## COS (carbonyl sulfide) in R3m, No. 160, at 3 GPa
r2SCAN+D3(BJ) results
remark: without LO-TO splitting
ω_max(Γ): 2049 cm-1
expt.: COS (R3m): highest zone-centre phonon = 2004 cm⁻¹ (film, 65 K, infrared transmission at normal incidence)